Simulation summary

[r2SCAN] Ba2SrZn2 (No. 65): shear modulus of elasticity = 6.2 GPa, Young's modulus E = 15.8 GPa, ν = 0.28, mass per unit volume = 3.92 g/cm³, B = 10.5 GPa, elastic anisotropy (universal index) = 3.6
[r²SCAN+U] F12Fe4Zn (No. 12): band-gap shift per unit pressure = -31.7 meV/GPa, calculated band gap volume deformation potential = 2.07 eV, calculated change in the smallest direct energy gap per unit volumetric strain = 2.02 eV, volume scaling exponent of the magnetic moment = 0.06, B = 65.3 GPa
[r²SCAN shifted to the HSE06 gap] Hf2Ir2BiSb (Pm): nb(589 nm) = 4.31, RI at 589 nm (almost normal to the bc plane) = 4.37, principal refractive index at 589 nm (axis inclined 7° to c) = 4.39
[r2SCAN] Cu3Ir3S8 (No. 166): real part of the relative permittivity at 633 nm = 7.1, ε2 at 633 nm = 7.2
[r2SCAN] BiIn5 (No. 12): total DOS at the Fermi energy calculated with SOC = 0.48 per eV per atom
[r2SCAN] AlSb3V12 (No. 47): net spin moment = 0.06 μB per atom
[r2SCAN] Cr3Si-type Nb3Sb: CIELAB lightness L* = 80, color coordinate a* = -3, CIELAB b* (+ yellow, − blue) = 1, metric chroma C*ab = 3
[r2SCAN] Pd4Sc3Y (No. 123): C11 = 164 GPa, C12 = 88.2 GPa, C13 = 88.4 GPa, C33 = 166 GPa, C44 = 34.4 GPa, C66 = 36.7 GPa
[r²SCAN+rVV10] GaO3Rh (No. 36): mean Bader effective charge QB of Ga = 1.92 e, mean Bader effective charge QB of Rh = 1.38 e, mean Bader effective charge QB of O = -1.10 e
[r²SCAN+rVV10 shifted to the HSE06 gap] KBaAsS3 (P21/c): direct absorption onset at α = 1 μm⁻¹ = 3.12 eV, calculated E_onset − Eg = 0.13 eV, direct absorption onset at α = 10 μm⁻¹ = 3.84 eV, absorption coefficient at 589 nm from direct transitions = 0.00 per μm, maximum theoretical PV efficiency for a 0.5-micrometer-thick absorber (direct absorption only) = 3.3 %
[r2SCAN] CoCuNi3 (No. 160): μ_Co = 2.00 Bohr magnetons
[r2SCAN] Ba2IrO4 (No. 14): barium 5p occupation number per atom = 5.9, band center ε_5p − E_VBM of occupied Ba states = -11.82 eV, iridium 5d occupation number per atom = 6.6, band center ε_5d − E_VBM of occupied Ir states = -3.65 eV, oxygen 2p occupation number per atom = 5.1, band center ε_2p − E_VBM of occupied O states = -3.07 eV
[r²SCAN+U] CaCo3O12Si4 (No. 1): cobalt 3d occupation number per atom = 7.2, band center ε_3d − E_VBM of occupied Co states = -2.60 eV, silicon 3p occupation number per atom = 0.9, band center ε_3p − E_VBM of occupied Si states = -5.61 eV, oxygen 2p occupation number per atom = 5.2, band center ε_2p − E_VBM of occupied O states = -3.85 eV
[r2SCAN] MgS8Sc6 (No. 225): density of states at the Fermi level = 0.30 per eV per atom
[r2SCAN] FeRu2O6 (P42/mnm), 99Ru Mössbauer spectrum: Ru isomer shift δ (vs. Ru metal) = -0.10 mm/s, Mössbauer quadrupole coupling of ruthenium = 0.46 mm/s, electric field gradient (EFG) Vzz at ruthenium nuclei = 5.99 ×10²¹ V/m², Ru quadrupolar asymmetry parameter ηQ = 0.80
[r²SCAN + SOC] C16H16N2O5Zn (P-1): electronic band gap at the r2SCAN+SOC level = 3.41 eV
[r2SCAN] La8C3NCl4 (R-3m): enthalpy of formation = -1.42 eV/atom
[r2SCAN] Cu4SiZn (No. 63): CIELAB lightness L* = 85, color coordinate a* = 4, CIELAB b* (+ yellow, − blue) = 2, metric chroma C*ab = 4
[r²SCAN+rVV10 shifted to the HSE06 gap] FeK2S4V (No. 70): n (E ∥ a, λ = 589 nm) = 2.96, nb(589 nm) = 2.28, n (E ∥ c, λ = 589 nm) = 2.20
[r2SCAN] BaZnIn3 (I4mm): worst-axis resistivity scaling figure of merit ρ0 × λ = 24.7 ×10⁻¹⁶ Ω m²
[r2SCAN] AgGaSc4Zn2 (No. 166): real part of the relative permittivity at 633 nm = 2.2, ε2 at 633 nm = 17
[r2SCAN] CuRh2Sc4 (No. 166): mean Bader effective charge QB of Sc = 1.48 e, mean Bader effective charge QB of Rh = -2.42 e, mean Bader effective charge QB of Cu = -1.07 e
[r²SCAN+rVV10] RbTlSe2 (I4/mcm): mean Bader effective charge QB of Rb = 0.80 e, mean Bader effective charge QB of Tl = 0.73 e, mean Bader effective charge QB of Se = -0.76 e
[r2SCAN] CdLi2O4Si (No. 62): volume per atom = 11.0 Å³ per atom [experiment: volume 11.11 Å³/atom (diffraction)]